| Formula | Space group | Case | experiment | Functional | Remark | Result |
|---|---|---|---|---|---|---|
| MgGaAlO4 | P4122 | - | - | HSE06 | - | theoretical band gap 5.6 eV |
| Mg3Rb3H2Br7 | Cmcm | - | - | r2SCAN+rVV10 | - | cell volume per atom 28 Å³ per atom |
| AlCuSi2P4 | I-42m | - | - | r2SCAN | - | total magnetic moment per atom 0.0 μ_B/atom |
| LuZnBePO4F4 | I-4m2 | - | - | r2SCAN | - | K_0 136 GPa |
| MnZrGe | P-62m | - | - | r2SCAN | - | formation energy from the elements -0.7 eV per atom |
| AlPrSrO4 | I4mm | - | - | r2SCAN | - | cell volume per atom 12 Å³ per atom |
| tetragonal YLiO2 | - | - | - | r2SCAN | - | theoretical band gap 5.0 eV |
| γ-P3N5 | - | - | bulk modulus 116 GPa (powder, synchrotron XRD in a diamond anvil cell to 32.6 GPa) | r2SCAN+rVV10 | - | K_0 152 GPa |
| ordered MnTe0.0625S0.9375 | I-43m | - | - | HSE06 | - | cell volume per atom 23 Å³ per atom |
| NiTh2La (010) surface | Pnma | - | - | r2SCAN | - | r2SCAN E_ads(CH4, molecular) -0.10 eV |
| ordered Sr0.5Ca2.5CdO4 | Cmmm | - | - | r2SCAN | - | cell volume per atom 14 Å³ per atom |
| Mn5SiB2 | I4/mcm | - | - | r2SCAN | - | mass per unit volume 6.64 g/cc; energy relative to the most stable decomposition products 28 meV per atom; cohesive energy E_c 4.50 eV per atom; electronic DOS g(E_F) 0.52 per eV per atom |
| Pd2S3 | Pmmn | - | - | vdW-DF3-opt2 | - | mass per unit volume 4.87 g/cc; energy relative to the most stable decomposition products 77 meV per atom; electronic DOS g(E_F) 0.04 per eV per atom |
| ordered In0.5Al0.5Cl2 | Pnna | - | In0.5Al0.5Cl2 (Pnma): volume 29.78 Å³/atom (298 K, diffraction) | HSE06 | - | cell volume per atom 33 Å³ per atom |
| SbSiSe | Pnna | - | - | r2SCAN+rVV10 | - | mass per unit volume 4.42 g/cc; cohesive energy E_c 3.64 eV per atom |
| AuCu16Y7O32 | P1 | - | - | HSE06 | the magnetic order is undecided | total magnetic moment per atom 0.1 μ_B/atom |
| Sc6Ba4O13 | Iba2 | - | - | r2SCAN | - | shear modulus 56 GPa; elastic modulus 143 GPa |
| TiHf5Ba6O18 (010) surface | Amm2 | - | - | r2SCAN | - | surface energy σ 1.4 J/m² |
| TaO | Pm-3m | - | - | r2SCAN | - | total magnetic moment per atom 0.0 μ_B/atom |
| Mo2CuN3 | P-6m2 | compare: mixture | - | RPBE | - | V_RPBE 11.00 Å³ per atom; ΔE_f (RPBE) -0.154 eV per atom |
| W3TeS5 | Pm | - | - | r2SCAN+rVV10 | - | cell volume per atom 20 Å³ per atom |
| cubic NiAs2 | - | - | - | LDA | - | formation energy from the elements -0.3 eV per atom |
| Sc3Sb2Se | Immm | - | - | r2SCAN | - | formation energy from the elements -1.4 eV per atom |
| CrTa16Mo7O48 | Cm | - | - | r2SCAN+U | - | cell volume per atom 12 Å³ per atom |